Formula; Space group; System; Theory; Remark; Result; experimental value
β-silicon nitride; -; at 5 GPa; SevenNet-l3i5 (machine-learned potential); -; mean atomic volume 10.4 Å3/atom; Si3N4 (P63/m) at ambient pressure: volume = 10.42 Å³/atom (diffraction)
θ-CuGa2; P4/mmm; -2.25% biaxial strain in the (001) plane; vdW-DF-cx; without LO-TO splitting; highest phonon wavenumber at q = 0 (without LO–TO splitting) 234 1/cm; -
Ti2ZrSr3O9; P4/mmm; -1.5% biaxial strain in the (001) plane; DFT-PBE; -; calculated band gap Eg 1.77 eV; -
WTaP2Cl2; P-6m2; -; DFT-PBEsol; -; calculated band gap Eg 0.00 eV; -
cubic lithium bismuthide; -; -; DFT-PBEsol; -; lowest ω_opt(Γ) (< 0 if imaginary) 168.5 1/cm; -
Ti2PbEuO6; I-42m; -; MACE-MPA-0 (machine-learned potential); -; ΔHf -2.88 eV/atom; -
perovskite magnesium metagermanate; -; +1% biaxial strain in the (001) plane; DFT-PBEsol; -; average electron effective mass 0.37 m_e; -
PbSi2C3; I-4m2; -; DFT-PBE; -; calculated lowest direct bandgap 1.119 eV; -
Cr2TiGe6; C222; -4.5% biaxial strain in the (001) plane; DFT-PBE; -; mean atomic volume 13.9 Å3/atom; -
h-boron nitride; -; at 1.5 GPa; WC; -; average electron effective mass 0.47 m_e; -
ZrTiS2Se2; P3m1; -; PBE+D3(BJ); -; mean atomic volume 21.1 Å3/atom; -
BiLa2MgO6; R-3; at 12 GPa; revPBE+D3(BJ); -; mean atomic volume 13.2 Å3/atom; -